First-principles data

HfO8Ti2W, (100)-oriented film, approximately 10 Å in thickness, {100}-oriented in the parent tetragonal frame, sulfur in place of the outermost oxygen by HSE06 (remark: doubtful) -> theoretical band gap 0.53 eV
Mo3N5TaW (P3m1), V_N^× center (site 3 of 5), 40-atom supercell by HSE06 -> density of states within about 0.4 eV of the Fermi level 0.390 states/eV per atom
Ba2InSr (P4/mmm), Eu_Sr center, 1 out of 8 by PBEsol -> substitution energy 0.27 eV
wolframite-type indium vanadate (P2/c), Hg_In center, 1 out of 4 by SOGGA11 (remark: doubtful: it includes the strain energy of another functional's geometry) -> substitution energy 4.26 eV
(110)-oriented Co4NiRu surface (Amm2), 6.4 Å thick layer by r2SCAN -> density of states within about 0.2 eV of the Fermi level 0.865 states/eV per atom, spin polarisation near the Fermi level -56.03 %, largest spin moment on one atom 2.195 μB
CsCl-type RuSi (Pm-3m), Pt substituting for Si, 1 in 16 by r2SCAN+rVV10 -> density of states within about 0.4 eV of the Fermi level 0.233 states/eV per atom
(11-20)-oriented Co2GeMn2Si surface (P-6m2), 6.0 Å thick layer by HSE06 -> net moment 1.77 μB/atom
Ca2SnGeTe4 (P2/m) by PBEsol -> theoretical widest gap near the Fermi level 1.052 eV, theoretical gap between filled and empty levels 1.052 eV
(110)-oriented IK2O6Y surface (Fm-3m), 8.7 Å thick layer by HSE12 -> theoretical smallest direct gap 3.628 eV
Nb2MoCo (Fm-3m), (110) surface, 8.8 Å film by PBEsol -> mean distance to the nearest neighbour 2.604 Å, distance between the film's outermost nuclei 6.565 Å, shortest distance between two atoms 2.507 Å
AlNaSe2 (I-42d) by B1WC -> theoretical widest gap near the Fermi level 3.689 eV, theoretical gap between filled and empty levels 3.689 eV
MgIn2SnAs4 (I-42m), Ga substituting for Mg, 1 in 4 by r2SCAN -> lattice constant a 6.103 Å, lattice constant c 12.04 Å, mean distance from the doped site to its 4 nearest neighbours 2.500 Å, change in volume per atom -0.131 %
(010)-oriented As2In5NP2 surface (Cm), 6.1 Å thick layer by PBEsol -> theoretical band gap 0.78 eV
Hg2SiTe4 (I-42m) by TM -> mean electron mass 0.11 m_e
In5GaS8 (I-4), neutral H interstitial, 28-atom cell, from the pure elements by MACE-MPA-0 (machine-learned potential) -> defect formation energy 0.67 eV
Br4FeTl (Pnna) by r2SCAN (remark: not the ground state) -> volume 34.5 Å³/atom; vs experimental value: volume 33.91 Å³/atom (diffraction)